Q: What does diffusion Monte Carlo on cohesion (with LDA's fixed nodes, against r²SCAN+rVV10) give for cubic Be₃P₂ (Ia3̄)?
A: The DMC correction to the cohesive energy is -0.41 eV per atom.

Task: estimate the r2SCAN meta-GGA result for cubic Li₄Rh₈Sn₃ (Pm3̄m).
Answer: magnetic moment per atom 0.0 μ_B/atom

Q: What does HSE06+D3 give for CdI2-type PtO₂?
A: The formation energy is -0.4 eV per atom.
Experimentally, PtO2 (phase not stated) has a formation enthalpy of -133.98 kJ/mol (298 K).

Task: estimate the r2SCAN meta-GGA result for Li2BaO2 (Pnma).
Answer: shear modulus G 32 GPa and Young's modulus E 85 GPa

Q: What does r2SCAN meta-GGA give for Ba2PbSe4 (P21/m)?
A: The formation energy is -1.4 eV per atom.

Q: What does r2SCAN meta-GGA give for orthorhombic LuPd (Pnma) (spin polarization neglected)?
A: The formation energy is -0.9 eV per atom.

Task: estimate the DFT (PBE) result for tetragonal Sc₂Ni₂Sn (P4/mbm).
Answer: magnetic moment per atom 0.0 μ_B/atom

Task: estimate the r2SCAN meta-GGA result for orthorhombic CrVTe₂I (Pnma).
Answer: FM stabilisation energy against the most favourable competing order 14 meV per magnetic atom

Q: What does HSE06 hybrid DFT give for monoclinic ZnBe₄O₅ (P2₁)?
A: The magnetic moment per atom is 0.0 μ_B/atom.

Task: estimate the r2SCAN meta-GGA result for Cu(OH)F (Pna21).
Answer: mass density 4.67 g/cm³, ΔE vs. competing phases 45 meV per atom and atomisation energy per atom 3.75 eV per atom

Task: estimate the DFT (PBEsol) result for orthorhombic TiFeB (Pnma).
Answer: mass density 6.24 g/cm³ and N(EF) 0.57 per eV per atom

Q: What does DFT (PBE) give for TbNiSi2 (Cmcm)?
A: The mass density is 6.91 g/cm³, the ΔE vs. competing phases is -26 meV per atom and the N(EF) is 0.39 per eV per atom.

Q: What does r2SCAN meta-GGA give for rhombohedral RbReF₆ (R3̄m)?
A: The computed direct band gap is 0.34 eV.

Task: estimate the HSE06 hybrid DFT result for cubic Rb₂PtCl₆ (Fm3̄m).
Answer: computed direct band gap 3.16 eV

Task: estimate the DFT (PBE) result for orthorhombic LiCaSb (Pnma).
Answer: volume per atom 25 Å3/atom

Task: estimate the r²SCAN+rVV10 result for tetragonal Cs₂YI₂Cl₄ (I4/mmm).
Answer: volume per atom 36 Å3/atom

Q: What does HSEsol give for tetragonal Li₂InGaS₄ (I4̄)?
A: The volume per atom is 21 Å3/atom.

Task: estimate the the Bethe-Salpeter equation (on r²SCAN's bands) result for RbIBr2 (Pnma).
Answer: BSE binding energy of the lowest singlet exciton 1.452 eV, energy offset ΔE of the lowest optically bright exciton from the lowest singlet state 818 meV, splitting between the lowest singlet and the first non-dark singlet 13 meV, total oscillator strength of the lowest bright exciton 0.85 per nm³, oscillator strength f of the lowest-energy bright exciton, maximized over light polarization 2.6 per nm³ and singlet–triplet energy gap ΔEST 568.2 meV

Q: What does DD-RSH-CAM with spin-orbit coupling give for orthorhombic BaLu₂O₄ (Cmcm)?
A: The computed bandgap energy is 5.8 eV.

Q: What does r²SCANh give for triclinic Li₃ZnAlS₄ (P1)?
A: The formation energy is -1.4 eV per atom.

Q: What does HSE06 hybrid DFT give for trigonal LaCuZnAs₂ (P3m1)?
A: The computed bandgap energy is 0.5 eV.

Q: What does r²SCAN0 give for alpha-CsCl?
A: The formation energy is -2.3 eV per atom.
When it is measured, the formation enthalpy is -443.1 kJ/mol (298.15 K, evaluated thermochemical data).

Task: estimate the r2SCAN meta-GGA result for rhombohedral Be₂P₃O₆F₇ (R32).
Answer: r2SCAN-calculated ε_inf 1.63

Task: estimate the r2SCAN meta-GGA result for orthorhombic Rb₂Pt₃S₄ (Fmmm).
Answer: computed bandgap energy 1.6 eV

Q: What does r2SCAN meta-GGA give for Cs3TaSnAs4 (C222)?
A: The mass density is 4.52 g/cm³ and the atomisation energy per atom is 3.29 eV per atom.

Task: estimate the DFT (PBE) result for cubic ZrW₁₄Al (Pm3̄m) (spin polarization neglected).
Answer: mass density 17.13 g/cm³, atomisation energy per atom 7.86 eV per atom and N(EF) 0.86 per eV per atom

Task: estimate the DFT (PBE) result for cubic Nd₂MgTe₄ (Fd3̄m) (remark: 4f moments left out).
Answer: magnetic moment per atom 0.0 μ_B/atom

Task: estimate the r2SCAN meta-GGA result for trigonal CsKZrF₆ (P3m1).
Answer: cesium p-band centre (occupied states only) -3.53 eV

Task: estimate the DFT (PBE) result for tetragonal K₈Li₈Cd₃S₁₁ (I4̄m2) (compare: mixture).
Answer: PBE-optimized volume 22.73 Å3/atom and PBE formation energy -1.114 eV per atom

Task: estimate the r2SCAN meta-GGA result for ScRh3B (P4/m) (remark: the magnetic order is undecided).
Answer: maximum local magnetic moment 1.96 μB, μ0M 0.13 T and absolute DOS spin polarization at EF 14 %

Task: estimate the rev-vdW-DF2 result for monoclinic SrAu₂Br₈ (C2/m).
Answer: magnetic moment per atom 0.0 μ_B/atom

Task: estimate the r²SCAN+U result for monoclinic FeScRu₂O₈ (P2/c).
Answer: volume per atom 11 Å3/atom